Simulation summary

Calculations on La₆NO₅ (space group C2/m) with PBEsol yield a formation energy of -2.7 eV per atom.
With r2SCAN, we obtain for a neutral Zr-site vacancy (V_Zr) in Zr₂AgS₄ (space group I4₁/amd) (simulation box of 28 atoms) a density of states within about 0.4 eV of the Fermi level of 0.027 states/eV per atom.
With r2SCAN, we obtain for Cs substituting for Sr in SrRu2O6 (space group P-31m) (25% Cs) a lattice constant a of 5.273 Å, a lattice constant c of 5.289 Å, a mean distance from the doped site to its 6 nearest neighbours of 2.736 Å and a change in volume per atom of 4.037 %.
With r2SCAN+rVV10, we obtain for a two-dimensional crystal of GeBiTe₃ (space group P2₁/m) (1 monolayer) a formation energy of 0.0 eV per atom.
Calculations on a two-dimensional crystal of UNI (space group P4/nmm) (2-layer) with MS1 (remark: doubtful) yield a density of states within about 0.2 eV of the Fermi level of 0.964 states/eV per atom and a spin polarisation near the Fermi level of 100 %.
With PBEsol, we obtain for MnRu₂Al₅ (space group I4/mmm) a density of states within about 0.4 eV of the Fermi level of 0.505 states/eV per atom, a spin polarisation near the Fermi level of -59.16 %, a largest spin moment on one atom of 1.598 μB and an energy of mixing from Mn3Al5 and Ru3Al5 in the P4/mmm structure of 21.36 meV/atom.
Calculations on a neutral Cu antisite on the S site (Cu_S) in CuHgSI (space group Pna2₁) (32-atom simulation cell, with respect to the elemental phases) with LDA (remark: doubtful: it includes the strain energy of another functional's geometry) yield a formation energy of 2.3 eV.
Calculations on As substituting for Se in Nb2Pt3S8Se2 (space group P-3m1) (1 in 6) with OFR2 (remark: doubtful: it includes the strain energy of another functional's geometry) yield a substitution energy of 0.7 eV.
Calculations on Ba₈Pt₃Pd₂ (space group C2/m) with PBEsol yield a calculated band gap of 0.0 eV.
With r2SCAN-L, we obtain for the zinc oxide (110) surface (space group I4cm) (13.5 Å thick) an ionization energy of 5.9 eV. Experiment gives ZnO (P63mc) an ionisation energy of 7.82 eV (photothreshold).
Calculations on Ti₄Fe₂As₃ (space group Amm2) with PBEsol+SOC yield a magnetic moment of 0.3 μB per atom.
With WC, we obtain for MgZnHg₄Se₆ (space group Cm) (remark: doubtful: it includes the strain energy of another functional's geometry) a formation energy of -0.5 eV per atom.
Calculations on a neutral B-site vacancy (V_B) in alpha-CaB₂H₈ (space group Fddd) (simulation box of 44 atoms) with PBEsol yield a net spin moment of the cell of 1 μB and a largest spin moment on one atom of 0.041 μB.
With vdW-DF2, we obtain for a neutral Cu-site vacancy (V_Cu) (site 1 of 3) in MgCu₉In₂ (space group C2/m) (36-atom simulation cell, with respect to the elemental phases) (remark: doubtful: it includes the strain energy of another functional's geometry) a formation energy of -0.2 eV.
With r2SCAN+SOC, we obtain for YW4O12 (space group I4/mmm) a density of states within about 0.4 eV of the Fermi level of 0.216 states/eV per atom.
Calculations on a neutral Ba-site vacancy (V_Ba) in Ba₂CuWO₆ (space group I4/mmm) (simulation box of 30 atoms) with optPBE-vdW (remark: doubtful: the moment doesn't fit the electron count, so bands are partly filled on this k-mesh) yield a calculated widest gap near the Fermi level of 1.768 eV and a calculated gap between filled and empty levels of 0.000 eV.
Calculations on the (110) surface of MnFe4Ni5 (space group P4/m) (11.7 Å film) with r2SCAN yield a density of states within about 0.2 eV of the Fermi level of 0.599 states/eV per atom, a spin polarisation near the Fermi level of -52.14 % and a largest spin moment on one atom of 3.668 μB.
Calculations on CaAg₂ (space group C2/c) with r2SCAN yield a volume of 23 Å³ per atom. Experimentally, CaAg2 (Imma) has a volume of 23.05 Å³/atom (diffraction).
Calculations on CoPt (space group P4/nmm) with MEAM (force field) yield a bulk modulus of 232 GPa.
Calculations on TaNbP₂ (space group Pc) with r2SCAN yield a formation energy of -1.1 eV per atom.
With PET-OMat-S (machine-learned potential), we obtain for SrFeO₆I (space group P312) (remark: not the ground state) a volume of 14 Å³ per atom.
With r2SCAN, we obtain for a (010) film of YAlO3 (about 11 Å thick (on the ordered crystal's own axes), with S for the outermost O) an ionization energy of 6.5 eV.
Calculations on the In₅Cl₃I₂ (100) surface (space group C2/m) (6.3 Å thick) with r2SCAN yield a calculated smallest direct gap of 2.203 eV.
With PBEsol, we obtain for a Co atom occupying a Pt lattice site (Co_Pt) in Ti₂Pt (space group I4/mmm) (substituted fraction x = 1/9) a density of states within about 0.4 eV of the Fermi level of 0.737 states/eV per atom.
Calculations on a B atom occupying a C lattice site (B_C) (site 4 of 7) in Hf₄Zr₃C₇ (space group Cm) (substituted fraction x = 1/21) with r2SCAN+D3(BJ) (remark: doubtful: it includes the strain energy of another functional's geometry) yield a substitution energy of 1.4 eV.
With HSE06, we obtain for TiTaWRu (space group P4mm) a calculated band gap of 0.0 eV.
Calculations on a neutral H interstitial (Hᵢ) in palladium monotelluride (space group R-3m) (supercell of 28 atoms, under tellurium-rich conditions) with mBEEF (remark: doubtful: it includes the strain energy of another functional's geometry) yield a formation energy of 1.3 eV.
Calculations on InAl₇As₈ (space group Pmm2) with r2SCAN yield a calculated widest gap near the Fermi level of 1.692 eV and a calculated gap between filled and empty levels of 1.692 eV.
With vdW-DF2, we obtain for Sc₆Zn₆Sn₂Si (space group C2/m) (remark: doubtful: it includes the strain energy of another functional's geometry) an energy of mixing from Sc2Zn2Sn and Sc2Zn2Si in the Cmmm structure of 10.59 meV/atom.
Calculations on a Pb atom occupying an As lattice site (Pb_As) (site 2 of 3) in Sr₂PtCu₃As₄ (space group P-4m2) (x_Pb = 25%) with r2SCAN yield a density of states within about 0.4 eV of the Fermi level of 0.333 states/eV per atom.
With HSE06, we obtain for the AuCu₅ (10-10) surface (space group P-62m) (11.7 Å thick) a density of states within about 0.2 eV of the Fermi level of 0.207 states/eV per atom.
With r2SCAN+rVV10, we obtain for a Pt atom occupying a Cu lattice site (Pt_Cu) in MgCu₄Bi (space group F-43m) (substituted fraction x = 1/16) a substitution energy of -1.0 eV.